First-principles data

Formula; Space group; System; Method; Result; lab value
orthorhombic GaAlAsP; I2₁2₁2₁, orthorhombic; -; PBE; "unit cell dimension a 5.628 Å; unit cell dimension b 5.628 Å; unit cell dimension c 11.21 Å"; -
TaMoSSe3; P3m1; Sb substituting for S, 1 in 4; PBE+D3(BJ); "unit cell dimension a 3.308 Å; unit cell dimension c 12.80 Å; mean dopant–neighbour distance over the 3 closest atoms 2.855 Å; ΔV/V (per-atom volumes) 1.579 %"; -
rhombohedral Ga₇AsSb₆; R3m, rhombohedral; Se substitutional on Sb (site 2 of 6), Se doping level: 5.56%; r2SCAN; "unit cell dimension a 4.296 Å; unit cell dimension c 73.44 Å; mean dopant–neighbour distance over the 4 closest atoms 2.624 Å; ΔV/V (per-atom volumes) -0.066 %"; -
2H-SiC; -; P substitutional on C, on 1 of 24 sublattice sites; r2SCAN; "unit cell dimension a 3.097 Å; unit cell dimension c 5.095 Å; mean dopant–neighbour distance over the 4 closest atoms 2.158 Å; ΔV/V (per-atom volumes) 2.400 %"; -
tetradymite-type Sb₂SeTe₂; -; (0001) biaxial strain ε∥ = -0.8%, ordered-cell indexing; PBE+D3(BJ); "unit cell dimension a 4.153 Å; unit cell dimension c 29.54 Å"; unstrained Sb2SeTe2 (rhombohedral tetradymite, R-3m): a = 4.178, c = 29.896 Å (300 K, hexagonal setting, powder XRD)
orthorhombic In₄PAs₃; Pmm2, orthorhombic; S substitutional on As (site 2 of 2), biaxial ε∥ = +3.6% on (001), 8.33% S; PBE; "unit cell dimension a 4.492 Å; unit cell dimension b 8.998 Å; unit cell dimension c 5.896 Å; mean dopant–neighbour distance over the 4 closest atoms 2.738 Å; ΔV/V (per-atom volumes) 0.284 %"; -
Al; -; -; PBE; "unit cell dimension a 4.038 Å; mass per unit volume 2.722 g cm⁻³; mean distance to the closest neighbouring atom 2.855 Å; min. internuclear distance 2.855 Å"; a = 4.05 Å (pure aluminum), density 2.6989 g/cm³ (293 K, 99.996% purity)
rhombohedral In₂Ga₂PAs₃; R3m, rhombohedral; -; PBEsol; "unit cell dimension a 4.119 Å; unit cell dimension c 40.45 Å"; -
rhombohedral SbInSeTe₂; R3m, rhombohedral; -; PBE+D3(BJ); "unit cell dimension a 4.189 Å; unit cell dimension c 28.73 Å; mass per unit volume 6.513 g cm⁻³; mean distance to the closest neighbouring atom 2.929 Å; average layer spacing d_avg 9.576 Å"; -
orthorhombic CoNiB₂; Amm2, orthorhombic; C substitutional on B (next to 2 B), C doping level: 8.33%; PBEsol; "unit cell dimension a 2.939 Å; unit cell dimension b 2.918 Å; unit cell dimension c 7.170 Å; mean dopant–neighbour distance over the 2 closest atoms 1.664 Å; ΔV/V (per-atom volumes) -0.242 %"; -
orthorhombic MgGeP₂; Pna2₁, orthorhombic; -; r2SCAN; "unit cell dimension a 6.743 Å; unit cell dimension b 8.110 Å; unit cell dimension c 6.477 Å; mass per unit volume 2.979 g cm⁻³; mean distance to the closest neighbouring atom 2.372 Å; min. internuclear distance 2.315 Å"; MgGeP2 (sphalerite, F-43m): density 2.92 g/cm³ (298 K, X-ray)
trigonal Pd₆GeSi₂; P31m, trigonal; Al substitutional on Si, on 1 of 6 sublattice sites; PBEsol; "unit cell dimension a 6.564 Å; unit cell dimension c 3.444 Å; mean dopant–neighbour distance over the 9 closest atoms 2.617 Å; ΔV/V (per-atom volumes) 0.433 %"; -
cubic GeC₇; P4̄3m, cubic; -; LDA; unit cell dimension a 3.820 Å; -
rhombohedral Zr₂CN; R3̄m, rhombohedral; O substitutional on C, on 1 of 7 sublattice sites; PBEsol; "unit cell dimension a 3.259 Å; unit cell dimension c 15.96 Å; mean dopant–neighbour distance over the 6 closest atoms 2.363 Å; ΔV/V (per-atom volumes) -0.526 %"; -
GaInN2; P3m1; -; PBEsol; "unit cell dimension a 3.355 Å; unit cell dimension c 5.496 Å"; -
BaPbZr2O6; P4/mmm; -; LDA; "unit cell dimension a 4.118 Å; unit cell dimension c 8.230 Å; mass per unit volume 7.410 g cm⁻³; mean distance to the closest neighbouring atom 2.224 Å; mean interatomic distance between lead and its 12 nearest neighbouring atoms 2.906 Å"; -